DFT results

Task: estimate the PET-OMAD-S (machine-learned potential) result for TlYS₂ [R3̄m] (on the lattice of KYS2) (remark: without LO-TO splitting).
Answer: top zone-centre optical mode 262 cm⁻¹

Q: What does MACE-MPA-0 (machine-learned potential) give for B1 lanthanum monotelluride (remark: without LO-TO splitting)?
A: The top zone-centre optical mode is 133 cm⁻¹.

Q: What does DFT (PBEsol) give for In₂BP₂As [I4̄m2] (remark: without LO-TO splitting)?
A: The top zone-centre optical mode is 577 cm⁻¹.

Q: What does PET-MAD-S 1.6 (machine-learned potential) give for PtCu2Al [P-3m1] (remark: without LO-TO splitting)?
A: The top zone-centre optical mode is 326 cm⁻¹.

Task: estimate the DFT (PBEsol) result for rocksalt hafnium(IV) carbide [Fm3̄m] (at 4 GPa) (remark: without LO-TO splitting).
Answer: top zone-centre optical mode 465 cm⁻¹

Q: What does DFT (PBEsol) give for ZrMo₂ Laves phase (remark: without LO-TO splitting)?
A: The top zone-centre optical mode is 334 cm⁻¹.

Q: What does DFT (PBEsol) give for CaF2-type PtGa₂ (+1.12% shear strain between [110] and [001]) (remark: without LO-TO splitting)?
A: The top zone-centre optical mode is 170 cm⁻¹.

Task: estimate the DFT (PBEsol) result for wurtzite boron monophosphide (at 8 GPa) (remark: without LO-TO splitting).
Answer: top zone-centre optical mode 844 cm⁻¹
In the lab, BP (zinc blende, F-43m) at ambient pressure shows a highest zone-centre phonon of 794 cm⁻¹ (300 K, Raman scattering).